Calculated properties

With HSE06, we obtain for Na3SiTe3 (No. 14) a calculated E_g^dir of 2.76 eV and a calculated fundamental gap including spin–orbit effects of 2.66 eV.
Calculations on AuGaTeSe (No. 9) with HSE06 yield a calculated E_g^dir of 1.98 eV.
With HSE06, we obtain for α-P4S4 (C2/c) a calculated E_g^dir of 2.98 eV.
Calculations on CsSmCdTe3 (No. 63) with HSEsol (remark: 4f levels left out) yield a calculated E_g^dir of 2.14 eV and a calculated fundamental gap including spin–orbit effects of 1.82 eV.
With HSE06, we obtain for Au2InGaO4 (No. 164) a calculated E_g^dir of 2.70 eV.
Calculations on La3NbO7 (No. 63) with HSE06 yield a calculated E_g^dir of 4.60 eV, a D_calc of 6.30 g/cm^3 and a formation energy ΔE_cp relative to the most competing phases of 6 meV atom⁻¹.
With HSE06, we obtain for Rb4Hf5O12 (No. 164) a calculated E_g^dir of 5.22 eV.
In experiments on Y2WO6 (P21/m), the density is 6630 kg/m³, or 6.63 g/cm³. With HSE06, we obtain for Y2WO6 (No. 13) a calculated E_g^dir of 4.96 eV, a D_calc of 6.82 g/cm^3 and a formation energy ΔE_cp relative to the most competing phases of -25 meV atom⁻¹.
Experiment gives AgAlSe2 (I-42d) a band gap of 2.55 eV, a band gap of 2.55 eV (chalcopyrite) and a density of 5.07 g/cm³ (chalcopyrite, X-ray). Calculations on chalcopyrite AgAlSe2 (No. 122) with r2SCANh yield a calculated E_g^dir of 2.41 eV, a calculated fundamental gap including spin–orbit effects of 2.38 eV, a D_calc of 4.95 g/cm^3 and a formation energy ΔE_cp relative to the most competing phases of -66 meV atom⁻¹.
With HSE06, we obtain for SrAlRuO5 (No. 15) a calculated E_g^dir of 2.47 eV.
In the lab, Li2PdO2 (Immm) shows a density of 4.85 g/cm³ (Li2CuO2 type, single crystal, X-ray density, single-crystal X-ray diffraction). With HSE06+D3, we obtain for Li2PdO2 (No. 71) a calculated E_g^dir of 3.84 eV, a D_calc of 5.18 g/cm^3 and a formation energy ΔE_cp relative to the most competing phases of -68 meV atom⁻¹.
With HSE06, we obtain for BiClF2 (No. 11) a calculated E_g^dir of 5.06 eV.
As measured, PbTe (Fm-3m) has a smallest direct gap of 0.32 eV (rocksalt, 300 K, direct). Calculations on rock-salt PbTe with HSE06 yield a calculated E_g^dir of 1.16 eV.
With HSE06, we obtain for BiScO4 (No. 109) a calculated E_g^dir of 1.52 eV, a D_calc of 6.87 g/cm^3 and a formation energy ΔE_cp relative to the most competing phases of 68 meV atom⁻¹.
Calculations on MgInGaO4 (No. 160) with r2SCANh yield a calculated E_g^dir of 3.80 eV, a calculated fundamental gap including spin–orbit effects of 3.65 eV, a D_calc of 5.63 g/cm^3 and a formation energy ΔE_cp relative to the most competing phases of 32 meV atom⁻¹.
With HSE06, we obtain for ZnAlON (Pmc21) a calculated E_g^dir of 2.51 eV.